PW91 run on TiSi (Cmmm), +1.12% shear strain between [010] and [001] finished: DOS within ~0.2 eV of EF = 0.594 states/eV per atom, mean Fermi velocity ⟨vF⟩ = 4.256 10⁵ m/s, strain energy per atom = -0.064 meV/atom, shear stress τ = -0.085 GPa
TPSS run on C2Si3 (C2/m, monoclinic) finished: DOS within ~0.2 eV of EF = 0.122 states/eV per atom
r2SCAN run on WC-type tungsten mononitride, (0001) plane strained biaxially by -2.25% finished: DOS within ~0.2 eV of EF = 0.489 states/eV per atom, mean Fermi velocity ⟨vF⟩ = 7.504 10⁵ m/s, strain energy per atom = 20.99 meV/atom, average of the two in-plane principal stresses (tension taken as positive) = -16.13 GPa
PBEsol run on Au2NiSn (Fm-3m, cubic) finished: DOS within ~0.2 eV of EF = 0.573 states/eV per atom, mean Fermi velocity ⟨vF⟩ = 6.134 10⁵ m/s
WC run on beta-brass (CuZn) (Pm-3m) finished: DOS within ~0.2 eV of EF = 0.244 states/eV per atom, mean Fermi velocity ⟨vF⟩ = 13.56 10⁵ m/s, Hill shear modulus = 36.32 GPa, Young's modulus (Voigt–Reuss–Hill average) = 100.0 GPa, elastic stiffness constant C11 = 143.2 GPa, elastic stiffness constant C12 = 131.8 GPa; vs experiment: shear modulus 36.9 GPa (298 K, Hill average of single-crystal elastic constants, ultrasonic), C11 129 GPa, C12 109.7 GPa (bcc, single crystal, ordered); CuZn (bcc): Young's modulus 98.067 GPa (polycrystal)
LDA run on CoO6RuV2 (R3, rhombohedral), (0001) plane strained biaxially by +2%, remaining dimensions unchanged finished: DOS within ~0.2 eV of EF = 0.802 states/eV per atom, spin polarization P close to the Fermi level = 46.40 %, maximum site-projected spin moment = 1.417 Bohr magnetons
PBEsol run on Pb7Sn (P3m1, trigonal) finished: DOS within ~0.2 eV of EF = 0.288 states/eV per atom, Hill shear modulus = 8.80 GPa, Young's modulus (Voigt–Reuss–Hill average) = 24.13 GPa, elastic stiffness constant C11 = 43.73 GPa, elastic stiffness constant C12 = 25.39 GPa, elastic stiffness constant C13 = 23.02 GPa
PBEsol+SOC run on KGaCuAs2 (P-4m2) (remark: doubtful) finished: DOS within ~0.2 eV of EF = 0.197 states/eV per atom
PBEsol run on Zr3Ti3Hg2 (R32), +2% biaxial strain in the (10-10) plane finished: DOS within ~0.2 eV of EF = 0.751 states/eV per atom
LDA run on Se4TaW (P-6m2, hexagonal), (0001) plane strained biaxially by +4.5% finished: DOS within ~0.2 eV of EF = 0.464 states/eV per atom
LDA run on Se4TaV (P-6m2, hexagonal) finished: DOS within ~0.2 eV of EF = 0.756 states/eV per atom, spin polarization P close to the Fermi level = -12.94 %, maximum site-projected spin moment = 0.646 Bohr magnetons
WC run on NaCl-type lutetium bismuthide finished: DOS within ~0.2 eV of EF = 0.151 states/eV per atom, mean Fermi velocity ⟨vF⟩ = 7.806 10⁵ m/s
PBE run on rhodium dioxide (RhO2) (Fm-3m, cubic) finished: DOS within ~0.2 eV of EF = 0.463 states/eV per atom, mean Fermi velocity ⟨vF⟩ = 4.557 10⁵ m/s
PBE run on Au (Fm-3m) finished: DOS within ~0.2 eV of EF = 0.294 states/eV per atom, mean Fermi velocity ⟨vF⟩ = 13.14 10⁵ m/s, Hill shear modulus = 18.70 GPa, Young's modulus (Voigt–Reuss–Hill average) = 53.75 GPa, elastic stiffness constant C11 = 157.5 GPa, elastic stiffness constant C12 = 135.7 GPa; vs experiment: shear modulus 27 GPa, Young's modulus 80 GPa, C11 187 GPa (fcc, single crystal), C12 157 GPa (fcc, single crystal, 298 K)
PBE run on CuGaOTe (P3m1), at 4.5 GPa finished: DOS within ~0.2 eV of EF = 0.468 states/eV per atom, mean Fermi velocity ⟨vF⟩ = 4.624 10⁵ m/s
PBE run on Si5CGe4 (R3m), +1% biaxial strain in the (0001) plane finished: DOS within ~0.2 eV of EF = 0.066 states/eV per atom, strain energy per atom = 2.219 meV/atom, average of the two in-plane principal stresses (tension taken as positive) = 1.812 GPa
PBEsol+D3(BJ) run on gray tin (tin) finished: DOS within ~0.2 eV of EF = 0.056 states/eV per atom, Hill shear modulus = 22.08 GPa, Young's modulus (Voigt–Reuss–Hill average) = 57.04 GPa, elastic stiffness constant C11 = 66.12 GPa, elastic stiffness constant C12 = 35.37 GPa, elastic stiffness constant C44 = 28.15 GPa; vs experiment: C11 69 GPa (semiconducting form), C12 29 GPa (diamond), C44 36.2 GPa (gray tin, 300 K); Sn (I41/amd): Young's modulus 55 GPa (298 K); Sn (tetragonal, I41/amd): shear modulus 18.4 GPa
PW91 run on AuCu3Ge4 (P2/m) finished: DOS within ~0.2 eV of EF = 0.348 states/eV per atom
revPBE run on Au2Mn (I4/mmm, tetragonal), (001) plane strained biaxially by +1.5% finished: DOS within ~0.2 eV of EF = 0.325 states/eV per atom, mean Fermi velocity ⟨vF⟩ = 7.973 10⁵ m/s, spin polarization P close to the Fermi level = -4.12 %, maximum site-projected spin moment = 3.899 Bohr magnetons; vs experiment: unstrained Au2Mn (CaC2 type, I4/mmm): ordered moment 3 μB (for Mn)
r2SCAN run on Ag3Au2InSn2 (Pm) finished: DOS within ~0.2 eV of EF = 0.316 states/eV per atom
PBEsol run on KNb2O6Sc (I-42m, tetragonal) finished: DOS within ~0.2 eV of EF = 0.601 states/eV per atom
GFN1-xTB (tight binding) run on NbW2S3Se3, sheet finished: DOS within ~0.2 eV of EF = 0.772 states/eV per atom
r2SCAN run on AlCuIr (F-43m, cubic) finished: DOS within ~0.2 eV of EF = 0.420 states/eV per atom, mean Fermi velocity ⟨vF⟩ = 5.273 10⁵ m/s
revPBE run on Ge2PbSn (R3m, rhombohedral) finished: DOS within ~0.2 eV of EF = 0.128 states/eV per atom